Calculated properties

* cobalt arsenide sulfide (Pca2_1): DFT-r2SCAN average volume per atom 14.3 A^3/atom; vs measured: volume = 14.49 Å³/atom (diffraction)
* K2LiAgTiS4 (P1): DFT-PBEsol average volume per atom 23.8 A^3/atom
* HfZrTiPtS8 (P2/m): rev-vdW-DF2 average volume per atom 20.6 A^3/atom
* YZr2Ga (Cmcm): DFT-PBEsol average volume per atom 22.7 A^3/atom
* AgP2ScSe6 (P-31c): r²SCAN+D3(BJ) average volume per atom 24.2 A^3/atom
* Zn2SeTe (P3m1): DFT-PBEsol average volume per atom 25.2 A^3/atom
* hexagonal La2O3 (P-3m1): SevenNet-0 (machine-learned potential) average volume per atom 16.6 A^3/atom; vs measured: La2O3 (Ia-3): volume = 18.62 Å³/atom (diffraction)
* Al3AuIr2Zr3 (P-62m): PET-MAD-S 1.6 (machine-learned potential) average volume per atom 17.7 A^3/atom
* BiGeTe3 (P-31m): r²SCAN+D3(BJ) average volume per atom 34.1 A^3/atom
* TiNb5Co16Al2 (Fmmm): DFT-PBEsol average volume per atom 11.8 A^3/atom
* Ba2SnTe3 (C2/c): DFT-HSE06 average volume per atom 40.7 A^3/atom
* CuGeHgNaS4 (C2): DFT-r2SCAN average volume per atom 22.3 A^3/atom
* In3Te (Pnma): PET-OMat-S (machine-learned potential) average volume per atom 29.9 A^3/atom
* Ga4Al2As5P (C222): GFN1-xTB (tight binding) average volume per atom 22.9 A^3/atom
* Zr2Ti2C3 (C2/m): r²SCAN+rVV10 average volume per atom 13.3 A^3/atom
* SrMg4O5 (C2/m): DFT-r2SCAN average volume per atom 11.2 A^3/atom